First-principles data

As measured, bulk Ag2O (Pn-3m) has a band gap of 1.2 eV (approximate value).
Q: What does PBEsol give for the (111) facet of cubic Ag2O (slab thickness = 8.2 Å)?
A: The calculated E_gap is 0.57 eV.

Q: What does RPBE give for a sheet of ZrSe2?
A: The calculated E_gap is 0.62 eV.

Task: estimate the MACE-MPA-0 (machine-learned potential) result for SnTi2Sr2BaO9 (P3m1).
Answer: volume 13.0 Å³/atom

Q: What does LDA give for an ultrathin sheet of MoSeS (C2/m) (1 ML)?
A: The IP is 5.85 eV.

Q: What does PBE give for a neutral vacancy on the tantalum sublattice (site 4 of 4) in VTa2N3 (P3) (36-atom supercell)?
A: The density of electronic states g(E) within roughly 0.4 eV on either side of the Fermi level is 0.268 states/eV per atom.

In the lab, NiSi (Pnma) shows a volume of 12.09 Å³/atom (diffraction).
Task: estimate the PET-OMat-S (machine-learned potential) result for MnP-type NiSi (Pnma).
Answer: volume 12.1 Å³/atom

Experimentally, Te (P3121) has a work function of 4.8 eV (approximate value).
Q: What does SCAN give for the (0001) facet of Te (P3121) (slab thickness = 10.0 Å)?
A: The vacuum work function is 4.53 eV.

When InAs (cubic, F-43m) is measured, the electron affinity is 4.9 eV.
Task: estimate the PBEsol result for the (10-10) facet of wurtzite InAs (slab thickness = 3.7 Å).
Answer: EA 3.71 eV

Task: estimate the PBEsol result for the (110) facet of MoWTa (I4mm) (slab thickness = 11.2 Å).
Answer: vacuum work function 4.70 eV

Task: estimate the AM05 result for MgHfRe2Fe2 (Pm).
Answer: density of electronic states g(E) within roughly 0.4 eV on either side of the Fermi level 0.914 states/eV per atom, DOS spin polarization near EF -4.44 % and maximum spin magnetic moment on a single atom 1.172 μ_B

Task: estimate the PBEsol result for a neutral Ta vacancy in α-Ta2C (P-3m1) (27-atom cell, C-rich) (remark: doubtful).
Answer: ΔEf 4.45 eV

Task: estimate the PBEsol result for copper at the beryllium position in BeF2 (P6222) (1 in every 9 substituted).
Answer: net magnetic moment of the simulation cell (spin only) 1 μ_B and maximum spin magnetic moment on a single atom 0.716 μ_B

Q: What does PBE give for sulfur at the fluorine position (site 2 of 4) in CsAs4F13 (I-4) (1 in every 26 substituted)?
A: The net magnetic moment of the simulation cell (spin only) is 1 μ_B and the maximum spin magnetic moment on a single atom is 0.525 μ_B.

As measured, Al (Fm-3m) has a work function of 4.3 eV (approximate).
Q: What does PBEsol give for the (0001) facet of dhcp Al (slab thickness = 11.8 Å)?
A: The vacuum work function is 4.12 eV.

Task: estimate the r²SCAN result for PbCoTh (P-62m).
Answer: crystal density 12.58 g/cc, mean distance to the closest neighbouring atom 2.881 angstrom, lattice parameter along the a axis 7.500 angstrom, lattice parameter c 4.051 angstrom and mean separation ⟨d⟩ between lead and its 12 closest neighbors 3.148 angstrom

Q: What does PBEsol give for ordered Ga0.2Al0.8P (Imm2)?
A: The bulk modulus is 87 GPa.